Computed values

At the DFT-PBE level, PtIrTa5Nb [No. 25] shows a DOS near EF (about ±0.2 eV) of 0.731 states/eV per atom.

At the DFT-r2SCAN level, Mo2RuSi6 [No. 164] (in the RuCo2Si6 lattice) shows a DOS near EF (about ±0.2 eV) of 0.583 states/eV per atom.

According to PBE+D3(BJ), titanium disulfide (TiS2) [No. 164] (uniaxially strained by +1.5% along [11-20]) (remark: doubtful) has a DOS near EF (about ±0.2 eV) of 0.170 states/eV per atom.

According to DFT-PBE, NiRuGe2 [No. 4] (biaxial ε∥ = -2.4%, (010) plane) (remark: doubtful) has a DOS near EF (about ±0.2 eV) of 0.169 states/eV per atom.

At the DFT-PBEsol level, iron(III) niobate (FeNbO4) [No. 65] (biaxial ε∥ = -2%, (001) plane) (remark: not the ground state; doubtful) shows a DOS near EF (about ±0.2 eV) of 0.169 states/eV per atom and a spin polarization near EF of -28.10 %.

At the DFT-PBEsol level, Bi2GaTl [No. 123] shows a DOS near EF (about ±0.2 eV) of 0.433 states/eV per atom and an average electron speed at the Fermi level of 7.225 10⁵ m/s.

According to DFT-r2SCAN, Ru5Mo3 [No. 25] (biaxial ε∥ = -1.5%, (001) plane) has a DOS near EF (about ±0.2 eV) of 0.977 states/eV per atom, a strain energy per atom of 11.13 meV atom⁻¹ and a half-trace of the in-plane stress tensor (compression negative) of -8.239 GPa.

At the DFT-PBE level, OsCaO2Se [No. 123] (under 6 GPa pressure) (remark: doubtful) shows a DOS near EF (about ±0.2 eV) of 0.435 states/eV per atom.

According to rev-vdW-DF2, Zr2CN [No. 166] (biaxial ε∥ = +0.5%, (0001) plane) has a DOS near EF (about ±0.2 eV) of 0.255 states/eV per atom and an average electron speed at the Fermi level of 8.078 10⁵ m/s.

At the rev-vdW-DF2 level, HfTiGe2 [Amm2] (+4.5% shear strain between [001] and [100]) shows a DOS near EF (about ±0.2 eV) of 0.487 states/eV per atom, an average electron speed at the Fermi level of 3.979 10⁵ m/s, a strain energy per atom of 1.313 meV atom⁻¹ and a tangential stress of 0.413 GPa.

According to DFT-PBEsol, Li2IrFeO4 [R-3m] (at 1.5 GPa) has a DOS near EF (about ±0.2 eV) of 0.671 states/eV per atom, a spin polarization near EF of -17.57 % and a maximum atom-resolved spin moment of 3.889 Bohr magnetons.

According to DFT-r2SCAN, L12 Pt3Ti has a DOS near EF (about ±0.2 eV) of 0.352 states/eV per atom, an average electron speed at the Fermi level of 2.843 10⁵ m/s, a G_VRH of 119.0 GPa, a Hill-averaged Young's modulus of 309.6 GPa, an elastic constant C11 of 374.5 GPa and an elastic constant C12 of 200.5 GPa.

At the LAK level, In2Ni3Sb2 [No. 12] (biaxial ε∥ = +3%, (001) plane) shows a DOS near EF (about ±0.2 eV) of 0.330 states/eV per atom.

At the DFT-PBEsol level, Mo4W3 [No. 160] (uniaxially strained by +1.5% along [0001]) shows a DOS near EF (about ±0.2 eV) of 0.528 states/eV per atom, a strain energy per atom of 3.190 meV atom⁻¹ and a uniaxial tensile stress (negative in compression) of 4.553 GPa.

According to DFT-PBE, MnCuSe2 [No. 156] has a DOS near EF (about ±0.2 eV) of 0.544 states/eV per atom, an average electron speed at the Fermi level of 3.609 10⁵ m/s, a spin polarization near EF of 57.45 % and a maximum atom-resolved spin moment of 3.998 Bohr magnetons.

According to PW91, Ni3Pd [Fm-3m] has a DOS near EF (about ±0.2 eV) of 1.593 states/eV per atom, an average electron speed at the Fermi level of 2.218 10⁵ m/s, a spin polarization near EF of -75.52 % and a maximum atom-resolved spin moment of 0.705 Bohr magnetons.

At the DFT-r2SCAN level, beta-Ti3Au [Pm-3n] (+1.6% biaxial strain in the (001) plane, other dimensions held) shows a DOS near EF (about ±0.2 eV) of 0.942 states/eV per atom, a strain energy per atom of 7.729 meV atom⁻¹ and a half-trace of the in-plane stress tensor (compression negative) of 5.215 GPa.

According to DFT-PBEsol, NbTaC [No. 156] has a DOS near EF (about ±0.2 eV) of 0.305 states/eV per atom.

At the DFT-r2SCAN level, Pb4PtRh [No. 97] (+6.75% shear deformation between [001] and [110]) shows a DOS near EF (about ±0.2 eV) of 0.551 states/eV per atom.

At the DFT-PBEsol level, Ni3PtGeSi3 [No. 6] shows a DOS near EF (about ±0.2 eV) of 0.288 states/eV per atom.

At the DFT (LDA) level, L12 Pt3Mn [Pm-3m] shows a DOS near EF (about ±0.2 eV) of 0.889 states/eV per atom, a spin polarization near EF of 38.52 % and a maximum atom-resolved spin moment of 3.559 Bohr magnetons. Experiment gives it an ordered moment of 3.6 μB (for Mn, 77 K, neutron diffraction with magnetization).

At the DFT-PBE level, ZrHf3CN3 [No. 160] (uniaxially strained by +1% along [0001]) shows a DOS near EF (about ±0.2 eV) of 0.290 states/eV per atom, a strain energy per atom of 1.261 meV atom⁻¹ and a uniaxial tensile stress (negative in compression) of 3.534 GPa.

According to DFT-PBEsol, a sheet of HfTi2Se6 has a DOS near EF (about ±0.2 eV) of 0.235 states/eV per atom and an average in-plane Young's modulus of the sheet of 61.95 N/m.

At the DFT-r2SCAN level, RuCoSi4 [R-3m] (at 20 GPa) (remark: doubtful: the average over energy may be far from the value at the Fermi level itself, and can even change the other way) shows a DOS near EF (about ±0.2 eV) of 0.270 states/eV per atom.

According to revPBE, Mn3Ge [No. 221] has a DOS near EF (about ±0.2 eV) of 1.212 states/eV per atom, an average electron speed at the Fermi level of 1.763 10⁵ m/s, a spin polarization near EF of 20.63 % and a maximum atom-resolved spin moment of 1.924 Bohr magnetons. Experiment gives it an ordered moment of 0.87 μB (powder, for Mn, saturation magnetisation per Mn).

According to DFT (LDA), arsenolamprite (arsenic) (under 1 GPa pressure) has a DOS near EF (about ±0.2 eV) of 0.107 states/eV per atom.

At the DFT-PBEsol level, ordered Ba0.5Ca0.5FeO3 [No. 123] (spin polarisation off) shows a DOS near EF (about ±0.2 eV) of 1.431 states/eV per atom and a ΔE relative to the FM-initialized calculation of 866.8 meV per Fe atom.

According to RPBE, TiSi2NbC4 [No. 156] (biaxial ε∥ = -2.4%, (0001) plane) has a DOS near EF (about ±0.2 eV) of 0.322 states/eV per atom.

According to rSCAN, Ru3Co [No. 187] (in the CoCu3 lattice) has a DOS near EF (about ±0.2 eV) of 0.989 states/eV per atom, an average electron speed at the Fermi level of 4.584 10⁵ m/s, a spin polarization near EF of -13.34 % and a maximum atom-resolved spin moment of 1.553 Bohr magnetons.

At the DFT-r2SCAN level, a 2D form of PtTiS2Te2 shows a DOS near EF (about ±0.2 eV) of 0.307 states/eV per atom.

According to DFT-PBEsol, Ni3Co4Mn [No. 115] (uniaxially strained by +1% along [001]) has a DOS near EF (about ±0.2 eV) of 1.112 states/eV per atom, a spin polarization near EF of -47.31 % and a maximum atom-resolved spin moment of 2.931 Bohr magnetons.

According to vdW-DF-C09, CoFeB2 [No. 11] (biaxial ε∥ = +2.4%, (010) plane) (remark: doubtful: the average over energy may be far from the value at the Fermi level itself, and can even change the other way) has a DOS near EF (about ±0.2 eV) of 0.514 states/eV per atom.